Ba2InReO6 (Fm-3m): calculated and measured properties

Lattice constant a. Calculations give 8.203 Å with DFT (PBEsol), 8.245 Å with DFT (r2SCAN) and 8.318 Å with DFT (PBE). Measurements give 8.258 Å.